Computed values

HISS gives TiSe2 (titanium diselenide) (space group P4_2/mnm, no. 136) a V/N of 22.4 A^3/atom. Measurements on TiSe2 (P-3m1) find a volume of 21.60 Å³/atom (diffraction).

B3PW91 gives Al4BNAs4 (space group R3m) a V/N of 18.3 A^3/atom.

HSE gives ordered In0.25Ga0.75P0.75As0.25 (space group R3m, no. 160) (-0.5% biaxial strain in the (0001) plane) a V/N of 22.1 A^3/atom.

PET-OMAD-S+D3(BJ) (machine-learned potential) gives ZnAl2GeN4 (space group I-42m, no. 121) a V/N of 10.7 A^3/atom.

PET-OMat-S (machine-learned potential) gives In3AlN2As2 (space group Cm) a V/N of 22.2 A^3/atom.

r²SCAN gives MgSnO3 (space group Cmcm) a V/N of 10.8 A^3/atom.

rigid-ion Morse (force field) predicts that BaSr5Zr6O18 (space group P-6m2, no. 187) has a V/N of 15.2 A^3/atom.

MACE-MPA-0 (machine-learned potential) predicts that TiRuGe (space group P-62m, no. 189) (remark: doubtful: it relaxed to a cell whose proportions differ from the given one's by over 8%) has a V/N of 15.1 A^3/atom.

vdW-DF3-opt1 gives Ba3Y (space group P-6m2, no. 187) a V/N of 46.2 A^3/atom.

r²SCAN gives NiCuAs2 (space group P-3m1, no. 164) a V/N of 15.0 A^3/atom.

r2SCAN+D3(BJ) gives beta-tellurium trioxide a V/N of 11.3 A^3/atom. Measurements on TeO3 (R-3c) find a volume of 11.27 Å³/atom (diffraction).

DFT-LDA gives Hg2SiTe4 (space group I-42m, no. 121) a V/N of 32.4 A^3/atom.

GGA-PBEsol predicts that GaIn3As4 (space group P2/m) (at 6 GPa) has a V/N of 20.4 A^3/atom.

HISS gives SrZnTeO5 (space group C2/c, no. 15) a V/N of 13.4 A^3/atom.

r2SCAN+D3(BJ)-ATM predicts that ordered Cs0.5Rb0.5LiZnO2 (space group C222, no. 21) (-1% uniaxial strain along [001]) has a V/N of 14.3 A^3/atom.

MS-PBEl predicts that Fe4HfSi3 (space group P4/mmm, no. 123) (-3% biaxial strain in the (001) plane) has a V/N of 11.0 A^3/atom.

HSE12s predicts that YFe2GeSi (space group I4mm) (remark: doubtful: the cell isn't fully relaxed) has a V/N of 17.6 A^3/atom.

WC gives CsSn2F5 (space group I4/mmm, no. 139) a V/N of 18.2 A^3/atom.

r²SCAN gives CaYC4 (space group Cmmm, no. 65) (+3% uniaxial strain along [001]) a V/N of 14.9 A^3/atom.

CHGNet 0.3.0 (machine-learned potential) predicts that zinc-blende indium phosphide (space group F-43m, no. 216) (-2% biaxial strain in the (110) plane) has a V/N of 26.2 A^3/atom. Measurements on unstrained InP (F-43m) find a volume of 25.27 Å³/atom (diffraction).

OFR2 predicts that ordered Cd0.25Zn0.75S0.5Se0.5 (space group Amm2, no. 38) has a V/N of 22.1 A^3/atom.

GGA-PBEsol predicts that ordered BaS0.25Se0.75 (space group Pmmm, no. 47) has a V/N of 34.3 A^3/atom.

PET-OMAD-S (machine-learned potential) gives ordered PbGe0.5Si3.5 (space group R3m, no. 160) a V/N of 23.7 A^3/atom.

r²SCAN gives Ta2Li (space group P2_1/m, no. 11) (at 5 GPa) a V/N of 16.8 A^3/atom.

LDA+SOC gives Mg3TaN3 (space group Cmcm, no. 63) a V/N of 12.6 A^3/atom.

mBEEF gives RuRh2Ag (space group P4/mmm) a V/N of 14.3 A^3/atom.

GGA-PBEsol predicts that In3Al2As5 (space group R3m) (+4.5% uniaxial strain along [0001]) has a V/N of 26.6 A^3/atom.

MS2 predicts that TaNbMoRh (space group F-43m, no. 216) has a V/N of 16.1 A^3/atom.

r²SCAN gives W2MoPt (space group P4/mmm, no. 123) a V/N of 15.6 A^3/atom.

DFT-LDA predicts that Ag2LiRhH6 (space group Fm-3m, no. 225) has a V/N of 8.1 A^3/atom.

AM05 gives hcp Ru (space group P63/mmc) (+1% uniaxial strain along [1-100]) a V/N of 13.2 A^3/atom. Measurements on unstrained Ru (P63/mmc) find a volume of 13.55 Å³/atom (diffraction).

GGA-PBEsol gives Cd4Zn3S5Te2 (space group R3m) (-0.5% biaxial strain in the (0001) plane) a V/N of 24.5 A^3/atom.